compound; symmetry; theory; result; experiment
calcium metaniobate; Pbcn; DFT-HSE06; "theoretical minimum direct energy gap 5.54 eV; ρ_calc 4.71 g/cm^3; energy relative to competing phases -34 meV/atom"; density = 4.76 g/cm³ (from XRD lattice parameters)
CsSbSe2; P2_1/c; DFT-HSE06; theoretical minimum direct energy gap 2.19 eV; -
thallium oxyfluoride; Fddd; DFT-HSE06; theoretical minimum direct energy gap 0.65 eV; -
NaNbTeO6; R3; DFT-HSE06; theoretical minimum direct energy gap 3.82 eV; -
CaUF6; P2_1/m; r2SCAN+U; theoretical minimum direct energy gap 1.95 eV; -
Cs2CaSc2S5; R3m; DFT-HSE06; theoretical minimum direct energy gap 2.08 eV; -
Mg2V3O6; C2/m; DFT-HSE06; theoretical minimum direct energy gap 1.33 eV; -
LiBa2InS4; C2; DFT-r2SCAN; theoretical minimum direct energy gap 2.61 eV; LiBa2InS4 (P21/c): band gap = 3.05 eV (diffuse reflectance)
silver thioarsenate; Pmn2_1; DFT-HSE06; theoretical minimum direct energy gap 1.57 eV; -
RbLiHfO3; C2/m; r2SCANh; "theoretical minimum direct energy gap 5.21 eV; ρ_calc 5.68 g/cm^3; energy relative to competing phases 40 meV/atom"; -
Rb2Sn2O3; I2_13; r2SCAN+rVV10; theoretical minimum direct energy gap 1.64 eV; -
KAgZnF4; I4mm; DFT-HSE06; "theoretical minimum direct energy gap 4.83 eV; ρ_calc 4.59 g/cm^3; energy relative to competing phases 40 meV/atom"; -
lutetium chloride; Pnma; r2SCAN+D4; theoretical minimum direct energy gap 4.73 eV; -
Ba(BF4)F; Pmn2_1; DFT-PBE; theoretical minimum direct energy gap 7.65 eV; -
Rb3CoS3; C2/m; DFT-r2SCAN; theoretical minimum direct energy gap 0.84 eV; -
KTl2BiF6; Fm-3m; DFT-HSE06; theoretical minimum direct energy gap 4.61 eV; -
Tl2Cu2HfTe4; P42/mcm; DFT-HSE06; theoretical minimum direct energy gap 1.28 eV; -
orthorhombic rubidium perchlorate; -; DFT-r2SCAN; theoretical minimum direct energy gap 6.66 eV; -
UO2; Cmce; DFT-HSE06; "theoretical minimum direct energy gap 2.79 eV; ρ_calc 11.04 g/cm^3"; "UO2 (Fm-3m): density = 10.9 g/cm³ (theoretical density); UO2 (fluorite, Fm-3m): band gap = 2.0 eV"
MgAs2O6; P42/mnm; DFT-PBE; theoretical minimum direct energy gap 0.51 eV; -
ordered RuSe0.5S1.5; P2_1; DFT-HSE06; theoretical minimum direct energy gap 1.79 eV; -
CuTe2I; P2_1/c; DFT-HSE06; theoretical minimum direct energy gap 1.62 eV; optical gap = 1.2 eV (single crystal, 298 K, spectral reflectance)
Au3SBr; R3m; HSE06+D3; "theoretical minimum direct energy gap 3.02 eV; ρ_calc 9.55 g/cm^3; energy relative to competing phases 137 meV/atom"; -
K2CoPdF6; Fm-3m; r2SCAN+U; theoretical minimum direct energy gap 2.38 eV; -
BaAu2GeSe4; I222; DFT-HSE06; theoretical minimum direct energy gap 1.04 eV; -
CoFeO2(OH)2; Pm; DFT-r2SCAN; theoretical minimum direct energy gap 1.22 eV; -
Na2CaSc2S5; R3m; DFT-HSE06; theoretical minimum direct energy gap 2.08 eV; -
Co5O8; C2; r2SCAN+U; theoretical minimum direct energy gap 1.28 eV; -
scandium sesquichloride; C2/m; DFT-HSE06; theoretical minimum direct energy gap 1.12 eV; -
HgTaO3; P-31m; DFT-HSE06; theoretical minimum direct energy gap 3.55 eV; -
NaInTe2; I4/mcm; DFT-HSE06; "theoretical minimum direct energy gap 1.53 eV; theoretical energy gap including spin-orbit interaction 1.23 eV"; -
KF3; Pnma; r2SCAN+rVV10; theoretical minimum direct energy gap 2.83 eV; -